| Formula | Space group | System | Theory | Remark | Result | measured |
|---|---|---|---|---|---|---|
| 2H-WSe2 | P63/mmc | +1.5% shear strain between [11-20] and [0001] | GFN1-xTB (tight binding) | doubtful: it relaxed to a cell whose proportions differ from the given one's by over 8%; without LO-TO splitting | highest Γ-point phonon frequency 311 cm⁻¹ | unstrained WSe2 (P63/mmc): highest zone-centre phonon = 310 cm⁻¹ (resonant Raman scattering) |
| Zn2CoNi | #12 | - | r2SCAN | - | lowest optical-branch frequency at the BZ center (negative for an imaginary mode) 111.0 cm⁻¹ | - |
| Pt2Zn2Ge | #164 | - | r2SCAN | - | ΔH_f -0.41 eV per atom | - |
| Au5In | #189 | - | LDA | - | average volume per atom 17.2 Å^3/atom | - |
| H3S2 | #1 | - | r2SCAN50 | - | calculated band gap 8.02 eV | - |
| cubic BN | - | uniaxially strained by +3.6% along [001] | PET-OMAD-S (machine-learned potential) | - | average volume per atom 6.0 Å^3/atom | unstrained BN (F-43m): volume = 5.91 Å³/atom (diffraction) |
| Y5AlSb6 | #146 | - | LAK | - | mean density of states in a window of roughly ±0.4 eV centred on E_F 0.155 states/eV per atom | - |
| MnWPt10 | #12 | - | r2SCAN-L | not the ground state | magnetization M 0.40 μ_B/atom | - |
| Cu4P | I4/m | - | PBEsol | - | mass per unit volume 8.200 g/cm³; mean NN distance 2.444 Å; lattice constant a 5.616 Å; lattice constant c 3.662 Å; average distance from the P site to its 12 nearest neighbors 2.538 Å | - |
| SiTeS | #24 | - | PBE0-1/3 | doubtful: it includes the strain energy of another functional's geometry | ΔH_mix relative to SiS2 (I-42d) and SiTe2 (I-42d) 38.97 meV atom⁻¹ | - |
| YScAl2N4 | #10 | ε_biax = +2.4% in the (001) plane | mBEEF | - | average volume per atom 11.0 Å^3/atom | - |
| ordered HgSe0.75S0.25 | #38 | at p = 4 GPa | r2SCAN | - | lattice constant a 4.345 Å; b lattice parameter 10.26 Å; lattice constant c 10.02 Å; mass per unit volume 7.968 g/cm³; mean NN distance 2.541 Å; shortest S–neighbor distance in the first coordination shell 2.477 Å | - |
| Zr2ReRh | #123 | cell parameters taken from Zr2FeRh | HSE06 | without LO-TO splitting | highest Γ-point phonon frequency 274 cm⁻¹ | - |
| Ti2Ni | #140 | cell parameters taken from Hf2Ni | r2SCAN | - | calculated band gap 0.00 eV | - |
| Ge3Si7 | R3m | +0.75% biaxial strain in the (0001) plane | LDA | - | average volume per atom 20.9 Å^3/atom | - |
| La3RuZn2 | #123 | ε_biax = -2.4% in the (001) plane | r2SCAN | - | lowest optical-branch frequency at the BZ center (negative for an imaginary mode) 43.15 cm⁻¹ | - |